{"formula": "AuCu₂", "sg": "#164", "case": "uniaxially strained by -2% along [0001]", "xc": "revPBE", "remark": "without LO-TO splitting", "highest optical phonon frequency at Γ [cm⁻¹]": 232}
{"formula": "monoclinic NaOH", "case": "ε = +3% along [010], all other strain components zero", "xc": "PBEsol", "remark": "without LO-TO splitting", "highest optical phonon frequency at Γ [cm⁻¹]": 3764}
{"formula": "W₂S₃Te", "sg": "#26", "xc": "PET-OMat-S+D3(BJ) (machine-learned potential)", "remark": "without LO-TO splitting", "highest optical phonon frequency at Γ [cm⁻¹]": 415}
{"formula": "WMo₃S₈", "sg": "#187", "xc": "LDA", "remark": "without LO-TO splitting", "highest optical phonon frequency at Γ [cm⁻¹]": 475}
{"formula": "InGaS₂", "sg": "#164", "xc": "PBE+D3(BJ)", "remark": "without LO-TO splitting", "highest optical phonon frequency at Γ [cm⁻¹]": 323}
{"formula": "Mg₄PTe₂Br", "sg": "#25", "xc": "PET-MAD-S 1.6 (machine-learned potential)", "remark": "without LO-TO splitting", "highest optical phonon frequency at Γ [cm⁻¹]": 396}
{"formula": "wurtzite ZnO", "sg": "P63mc", "case": "-0.8% biaxial strain in the (0001) plane", "xc": "PBE", "remark": "without LO-TO splitting", "highest optical phonon frequency at Γ [cm⁻¹]": 547, "lab value": "ZnO (P63mc): highest zone-centre phonon 552 cm⁻¹ (the silent B1 mode, at 10 K, by inelastic neutron scattering, on a single crystal)"}
{"formula": "NaNbS₂", "sg": "#194", "case": "biaxially strained by -2.25% in the (0001) plane", "xc": "rVV10", "remark": "without LO-TO splitting", "highest optical phonon frequency at Γ [cm⁻¹]": 408}
{"formula": "LiLaZrTiO₆", "sg": "#10", "xc": "PBE+U", "remark": "without LO-TO splitting", "highest optical phonon frequency at Γ [cm⁻¹]": 762}
{"formula": "InAlN2", "sg": "P3m1", "case": "+1.5% biaxial strain in the (0001) plane", "xc": "LDA", "remark": "without LO-TO splitting", "highest optical phonon frequency at Γ [cm⁻¹]": 708}
{"formula": "SiSn", "sg": "#51", "case": "biaxially strained by -3.6% in the (100) plane", "xc": "PBEsol", "remark": "without LO-TO splitting", "highest optical phonon frequency at Γ [cm⁻¹]": 403}
{"formula": "PdLi₃", "sg": "#221", "xc": "PBEsol", "remark": "without LO-TO splitting", "highest optical phonon frequency at Γ [cm⁻¹]": 436}
{"formula": "Ba2ZrSnO6", "sg": "P4/mmm", "xc": "PBEsol", "remark": "without LO-TO splitting", "highest optical phonon frequency at Γ [cm⁻¹]": 705}
{"formula": "Cd₂SeTe", "sg": "#156", "case": "biaxially strained by +0.75% in the (0001) plane", "xc": "bond-order (force field)", "remark": "without LO-TO splitting", "highest optical phonon frequency at Γ [cm⁻¹]": 213}
{"formula": "RuNiSi₂", "sg": "#4", "case": "biaxially strained by -0.8% in the (100) plane", "xc": "PET-OMat-S (machine-learned potential)", "remark": "without LO-TO splitting", "highest optical phonon frequency at Γ [cm⁻¹]": 435}
{"formula": "cubic In₂O₃", "xc": "r²SCAN", "remark": "without LO-TO splitting", "highest optical phonon frequency at Γ [cm⁻¹]": 620, "lab value": "highest zone-centre phonon 628 cm⁻¹ (cubic bixbyite, powder, 300 K, Raman scattering)"}
{"formula": "InAlAsBi", "sg": "P3m1", "case": "on the lattice of InAlAsSb", "xc": "r²SCAN", "remark": "without LO-TO splitting", "highest optical phonon frequency at Γ [cm⁻¹]": 298}
{"formula": "ScPtCu₄", "sg": "#216", "xc": "PET-OMat-S (machine-learned potential)", "remark": "without LO-TO splitting", "highest optical phonon frequency at Γ [cm⁻¹]": 333}
{"formula": "BaSrPbSnO6", "sg": "P3m1", "xc": "MACE-MPA-0 (machine-learned potential)", "remark": "without LO-TO splitting", "highest optical phonon frequency at Γ [cm⁻¹]": 565}
{"formula": "MoTe₂", "case": "freestanding sheet, uniaxial strain εyy = +0.8%, y in-plane and ⊥ shortest lattice vector", "xc": "r²SCAN", "remark": "without LO-TO splitting", "highest optical phonon frequency at Γ [cm⁻¹]": 292}
{"formula": "MoWTe4", "case": "sheet, +1.5% biaxial strain in its plane", "xc": "PET-MAD-S 1.6 (machine-learned potential)", "remark": "without LO-TO splitting", "highest optical phonon frequency at Γ [cm⁻¹]": 274}
{"formula": "RbGaF₄", "sg": "#119", "case": "at the lattice parameters of CsGaF₄", "xc": "PBE", "remark": "without LO-TO splitting", "highest optical phonon frequency at Γ [cm⁻¹]": 585}
{"formula": "MgAg₂", "sg": "#63", "case": "at 4 GPa", "xc": "PBEsol", "remark": "without LO-TO splitting", "highest optical phonon frequency at Γ [cm⁻¹]": 283}
{"formula": "Lu₂ScNb", "sg": "#25", "xc": "PET-OMat-S (machine-learned potential)", "remark": "without LO-TO splitting", "highest optical phonon frequency at Γ [cm⁻¹]": 185}
{"formula": "SrMgTi₂O₆", "sg": "#121", "xc": "MACE-MPA-0 (machine-learned potential)", "remark": "without LO-TO splitting", "highest optical phonon frequency at Γ [cm⁻¹]": 797}
{"formula": "SiMoO₅", "sg": "#38", "xc": "PBEsol", "remark": "without LO-TO splitting", "highest optical phonon frequency at Γ [cm⁻¹]": 897}
{"formula": "Ni3CuSn2", "sg": "P-6m2", "xc": "MACE-MPA-0 (machine-learned potential)", "remark": "without LO-TO splitting", "highest optical phonon frequency at Γ [cm⁻¹]": 230}
{"formula": "KScO₂", "sg": "#166", "case": "uniaxially strained by -1.5% along [11̄00]", "xc": "PET-MAD-S 1.6 (machine-learned potential)", "remark": "without LO-TO splitting", "highest optical phonon frequency at Γ [cm⁻¹]": 522}
{"formula": "MgZnO2", "sg": "R-3m", "case": "+0.75% biaxial strain in the (0001) plane", "xc": "rigid-ion Morse (force field)", "remark": "without LO-TO splitting", "highest optical phonon frequency at Γ [cm⁻¹]": 699}
{"formula": "L12 TaIr₃", "sg": "#221", "xc": "PET-MAD-S 1.6 (machine-learned potential)", "remark": "without LO-TO splitting", "highest optical phonon frequency at Γ [cm⁻¹]": 169}
{"formula": "Ag₃Zn", "sg": "#221", "case": "at the lattice parameters of Pt₃Zn", "xc": "PBEsol", "remark": "without LO-TO splitting", "highest optical phonon frequency at Γ [cm⁻¹]": 224}
{"formula": "zincblende InAs", "case": "biaxially strained by -3% in the (001) plane", "xc": "GFN1-xTB (tight binding)", "remark": "without LO-TO splitting", "highest optical phonon frequency at Γ [cm⁻¹]": 239, "lab value": "unstrained InAs (zinc blende, F-43m): highest zone-centre phonon 218.7 cm⁻¹ (300 K, micro-Raman backscattering)"}